Computed values

| Crystal | Space group | Case | Theory | Remark | Result | observed |
|---|---|---|---|---|---|---|
| NiPd | P-3m1 | - | PET-OMat-S (machine-learned potential) | - | mean atomic volume 13 A^3/atom | - |
| Hf2Ni2Sn | P4/mbm | -1% uniaxial strain along [001] | SevenNet-0 (machine-learned potential) | - | mean atomic volume 17 A^3/atom | - |
| Mn2P2O7 | P21/c | -0.8% biaxial strain in the (001) plane | DFT-HSE06 | not the ground state | computed E_gap 4.6 eV | - |
| bismuth oxyselenide | I4/mmm | - | DFT-PBE | - | formation enthalpy -1.0 eV per atom | formation enthalpy = -437.7 kJ/mol, or -0.9072 eV/atom (298 K, temperature dependence of measured decomposition pressure) |
| LiCaSb | P4/nmm | +3% biaxial strain in the (001) plane | GW (G₀W₀@PBE) | - | computed direct gap E_g,dir 1.792 eV | - |
| Ga4As3N | P-43m | - | DFT-PBEsol | - | lattice parameter a 5.369 angstrom; mass density 5.554 g cm⁻³; nearest-neighbor distance averaged over all atoms 2.199 angstrom | - |
| Hf3MoN4 | Cmmm | - | DFT-PBEsol | - | mass density 12.93 g cm⁻³; nearest-neighbor distance averaged over all atoms 2.209 angstrom; lattice parameter a 6.272 angstrom; cell length b 8.910 angstrom; c-axis length 3.160 angstrom; Mo-site bond length averaged over the 6 nearest neighbours 2.255 angstrom | - |
| ordered Mg0.5Zn0.5O | R-3m | -1.6% uniaxial strain along [1-100] | DFT-PBEsol | - | elastic strain energy 2.020 meV per atom; uniaxial tensile stress (negative in compression) -4.084 GPa | - |
| AuCu2 | P-3m1 | - | MS2 | - | electronic DOS in a window of about ±0.2 eV centered on the Fermi energy 0.296 states/eV per atom; ⟨v_F⟩ 10.53 10⁵ m/s | - |
| TiMnN | I-4m2 | - | DFT-PBE | - | mass density 5.556 g cm⁻³; nearest-neighbor distance averaged over all atoms 2.006 angstrom; lattice parameter a 4.069 angstrom; c-axis length 8.432 angstrom; Ti-site bond length averaged over the 3 nearest neighbours 2.020 angstrom | - |
| vanadium dioxide | Pnma | +5.4% shear strain between [100] and [001] | DFT-PBEsol | - | nearest-neighbor distance averaged over all atoms 1.790 angstrom; min. V–1NN distance 1.746 angstrom; longest center-to-vertex distance in the V coordination polyhedron 1.941 angstrom | - |
| trigonal Te | P3121 | -2.25% uniaxial strain along [11-20], other dimensions held | DFT-PBE | - | lowest zone-center optical phonon frequency (negative if imaginary) 77.80 1/cm | - |